Computed values

MgCd3Se4 (P-43m) was studied in r²SCAN+rVV10, where its average volume per atom equals 27.8 Å³/atom.
Within r²SCAN, La2Sc2Si2O (I4/mmm) is found to have an average volume per atom of 21.6 Å³/atom.
Within r²SCAN, FeCo6Ge3 (P21/m) is found to have an average volume per atom of 11.7 Å³/atom.
Ti2V2C3 (C2/m) was studied in r²SCAN, where its average volume per atom equals 10.8 Å³/atom.
Zn2GaO2N (Cmc21) was studied in r²SCAN+rVV10, where its average volume per atom equals 11.7 Å³/atom.
Sc6Pt5Ag (Immm) was studied in r²SCAN, where its average volume per atom equals 18.0 Å³/atom.
Ti3GeO8 (Cmmm) was studied in r²SCAN+rVV10, where its average volume per atom equals 10.1 Å³/atom.
Cd11Zn4ZrTe16 (I-42m) was studied in r²SCAN+rVV10, where its average volume per atom equals 33.1 Å³/atom.
RaB2O4 (Pbcn) was studied in r²SCAN, where its average volume per atom equals 15.1 Å³/atom.
Within r²SCAN, Y2Pd4P3 (I-4m2) is found to have an average volume per atom of 17.6 Å³/atom.
Within HSE06, Pr2GeP (Cmcm) is found to have an average volume per atom of 26.2 Å³/atom.
Cs12SrHg11Sb12Se36 (Cm) was studied in HSEsol, where its average volume per atom equals 32.6 Å³/atom.
When BaGdCuSe3 (Cmcm) is measured, the volume is 25.84 Å³/atom (153 K, diffraction). Within r²SCAN+rVV10, BaGdCuSe3 (Cmcm) is found to have an average volume per atom of 25.9 Å³/atom.
Measurements on Nb3Sb (Pm-3n) find a volume of 18.24 Å³/atom (diffraction). Within r²SCAN, Cr3Si-type Nb3Sb is found to have an average volume per atom of 18.4 Å³/atom.
VFe14Ge (Cmmm) was studied in r²SCAN, where its average volume per atom equals 11.9 Å³/atom.
Within HSEsol, Ba2Cu3VS6 (C2/c) is found to have an average volume per atom of 21.1 Å³/atom.